Task: estimate the DFT (r2SCAN) result for Ti4Ta3Tc9 [Pm-3m] (no spin).
Answer: heat of formation -0.54 eV atom⁻¹

Q: What does r2SCAN+U+rVV10 give for orthorhombic CoMnO4 [#26]?
A: The shear modulus is 47 GPa and the Young's modulus of elasticity is 117 GPa.

Q: What does DFT (r2SCAN) give for the (100) rock-salt magnesium telluride surface?
A: The specific surface energy is 0.28 J m-2.

Q: What does DFT (r2SCAN) give for tetragonal MnCoNiGa [#131]?
A: The shear modulus is 94 GPa and the Young's modulus of elasticity is 239 GPa.

Q: What does DFT (r2SCAN) give for triclinic Ba24AgIn16P31 [#1]?
A: The average volume per atom is 30.6 Å^3/atom.

Task: estimate the DFT (r2SCAN) result for hexagonal WTc3C2 [#187].
Answer: incompressibility 357 GPa

Task: estimate the DFT (r2SCAN) result for stillwellite-type strontium borophosphate.
Answer: magnetic moment 0.00 μB per atom

Q: What does DFT (r2SCAN) give for orthorhombic Cs2ZnZrSe4 [#70]?
A: The heat of formation is -1.32 eV atom⁻¹.

Q: What does r2SCAN+rVV10 give for PbLu6Bi9Te24 [Cm]?
A: The magnetic moment is 0.00 μB per atom.

Q: What does DFT (r2SCAN) give for Ba8Hf3Sb4O24 [Cmmm]?
A: The shear modulus is 85 GPa and the Young's modulus of elasticity is 211 GPa.

Task: estimate the r2SCAN+rVV10 result for Ac3SbAsN [P21/c].
Answer: heat of formation -1.51 eV atom⁻¹

Task: estimate the DFT (r2SCAN) result for hexagonal HfBe2 [#194].
Answer: D_calc 8.33 g/cm3, cohesive energy 4.86 eV atom⁻¹ and DOS at the Fermi level 0.216 per eV per atom
As measured, HfBe2 (P6/mmm) has a density of 8.322 g/cm³ (X-ray density).

Q: What does DFT (r2SCAN) give for the (11-21) hexagonal SrPd5 surface [#191]?
A: The specific surface energy is 1.36 J m-2.

Q: What does r2SCAN+rVV10 give for orthorhombic Cu2HgSnTe4 [#33]?
A: The shear modulus is 17 GPa and the Young's modulus of elasticity is 42 GPa.

Q: What does hybrid DFT (HSE06) give for monoclinic Bi2AsS2 [#12]?
A: The theoretical minimum direct band gap is 0.63 eV.

Task: estimate the DFT (r2SCAN) result for CaGeO3 [R-3].
Answer: average volume per atom 11.6 Å^3/atom
When CaGeO3 (Pnma) is measured, the volume is 10.32 Å³/atom (diffraction).

Task: estimate the DFT (r2SCAN) result for the (010) surface of beta-MoB [Cmcm].
Answer: electron work function 4.60 eV

Q: What does DFT (r2SCAN) give for the (331) pyrochlore Tl2Ge2O7 surface (remark: may be polar)?
A: The specific surface energy is 1.23 J m-2.

Q: What does DFT (r2SCAN) give for tetragonal LiBe2BO4 [#121]?
A: The magnetic moment is 0.00 μB per atom.

Task: estimate the DFT (r2SCAN) result for rhombohedral beryllium sulfide (BeS) [#160].
Answer: theoretical E_gap 2.28 eV
When BeS (F-43m) is measured, the band gap is 5.5 eV.

Q: What does DFT (r2SCAN) give for ZnAl12 [P63/m]?
A: The heat of formation is 0.03 eV atom⁻¹.

Task: estimate the band alignment in G0W0 (on r2SCAN's bands) result for the (001) tetragonal strontium molybdate surface.
Answer: G0W0 ionization potential of the most stable surface 8.65 eV and EA (G0W0, most stable surface) 2.45 eV

Q: What does r2SCAN+U+rVV10 give for Ca2Ni3O8 [R-3m]?
A: The average volume per atom is 11.1 Å^3/atom.

Task: estimate the DFT (r2SCAN) result for orthorhombic NaInSnO4 [#26].
Answer: incompressibility 125 GPa

Task: estimate the DFT (r2SCAN) result for hexagonal BaZr8Te9 [#187].
Answer: specific surface energy of the easiest face in its most favourable termination 0.53 J m-2 and work function of the most stable termination of the lowest-energy surface 4.95 eV

Task: estimate the r2SCAN+rVV10 result for triclinic SrPmCdF7 [#2].
Answer: heat of formation -3.84 eV atom⁻¹

Task: estimate the DFT (r2SCAN) result for monoclinic Ga(SeH)Se [#9].
Answer: average volume per atom 22.1 Å^3/atom

Q: What does DFT (r2SCAN) give for triclinic Zn4GaAl5S12 [#1]?
A: The self-trapping energy EST of a hole is 0.97 eV and the separation between the STH level and the top of the valence band is 2.16 eV.

Q: What does r2SCAN0 give for Ba31YO31N [C2/m]?
A: The magnetic moment is 0.00 μB per atom.

Task: estimate the r2SCAN+U result for rhombohedral FeCrO3 [#161].
Answer: D_calc 5.22 g/cm3 and formation energy with respect to competing phases 8 meV per atom
Experimentally, FeCrO3 (R-3c) has a density of 5 g/cm³.

Q: What does r2SCAN+rVV10 give for tetragonal KLiPt3Zn2Al3 [#129]?
A: The magnetic moment is 0.00 μB per atom.

Task: estimate the hybrid DFT (HSE06) result for monoclinic Y12AgNb3O28 [#3].
Answer: theoretical Eg (with SOC) 1.78 eV, D_calc 5.46 g/cm3 and formation energy with respect to competing phases 65 meV per atom